## SrNdAlO4 (I4mm)
r2SCAN meta-GGA results
volume: 12.3 Å³/atom

## RaUN2 (R-3m)
r2SCAN meta-GGA results
volume: 18.7 Å³/atom

## hexagonal Na2Ce2RhAs3 (P63/mmc)
r2SCAN+rVV10 results
volume: 23.1 Å³/atom

## orthorhombic LaTi3SnSb3 (Fmmm)
r2SCAN meta-GGA results
volume: 23.1 Å³/atom

## trigonal Y5Cl (P-3m1)
r2SCAN meta-GGA results
volume: 30.3 Å³/atom

## Mg3Pt4Zn (P4/mmm)
r2SCAN meta-GGA results
volume: 15.1 Å³/atom

## orthorhombic CoNiSi (Pnma)
r2SCAN meta-GGA results
volume: 10.6 Å³/atom

## trigonal Ba2EuAu2 (P-3m1)
DFT (PBE) results
volume: 41.6 Å³/atom

## Ni4CdB4 (Immm)
r2SCAN meta-GGA results
volume: 9.3 Å³/atom

## orthorhombic lead(II) oxide
r2SCAN+rVV10 results
volume: 19.2 Å³/atom
expt.: volume 19.08 Å³/atom (diffraction)

## trigonal Ni2Al2Si (P3m1)
r2SCAN meta-GGA results
volume: 12.9 Å³/atom

## tetragonal Lu4YON4 (I4/m)
DFT (PBE) results
volume: 13.6 Å³/atom